Computed values

Crystal & Symmetry & Case & observed & Functional & Remark & Top optical phonon [cm⁻¹] \\
\hline
LiF & Fm-3m & +3% uniaxial strain along [001] & unstrained LiF (Fm-3m): highest zone-centre phonon 305.2 cm⁻¹ & DFT (PBEsol) & without LO-TO splitting & 338 \\
α-Ti & P63/mmc & +1.6% biaxial strain in the (0001) plane, other dimensions held & - & DFT (PBEsol) & without LO-TO splitting & 185 \\
O3-NaScO2 & R-3m, no. 166 & -1% biaxial strain in the (0001) plane & - & DFT (PBEsol) & without LO-TO splitting & 539 \\
half-Heusler YNiSb & - & at 1.5 GPa & - & DFT (PBEsol) & without LO-TO splitting & 208 \\
B4 zinc oxide & - & - & highest zone-centre phonon 552 cm⁻¹ (the silent B1 mode, at 10 K, by inelastic neutron scattering, on a single crystal) & DFT (PBEsol) & without LO-TO splitting & 532 \\
NiSi2 & Fm-3m & - & - & DFT-LDA & without LO-TO splitting & 334 \\
In2AlN3 & P-3m1 & +1.5% shear strain between [0001] and [11-20] & - & DFT (PBEsol) & without LO-TO splitting & 606 \\
BaAlGeH & P3m1, no. 156 & at 4 GPa & BaAlGeH (P3m1) at ambient pressure: highest zone-centre phonon 1250 cm⁻¹ (powder, infrared and inelastic neutron scattering) & PET-MAD-S 1.6 (machine-learned potential) & without LO-TO splitting & 1349 \\
full-Heusler ScPt2Sn & - & - & - & DFT (PBEsol) & without LO-TO splitting & 211 \\
carbon (C) & Fd-3m, no. 227 & +1.6% uniaxial strain along [001], other dimensions held & unstrained C (diamond, Fd-3m): highest zone-centre phonon 1332 cm⁻¹ (single crystal, T2g, Raman) & MEAM (force field) & without LO-TO splitting & 726 \\
tiemannite (mercury selenide) & - & - & highest zone-centre phonon 133 cm⁻¹ (90 K, Raman scattering) & DFT (PBEsol) & without LO-TO splitting & 125 \\
NaNbO2 & P6_3/mmc, no. 194 & - & - & DFT (PBEsol) & without LO-TO splitting & 686 \\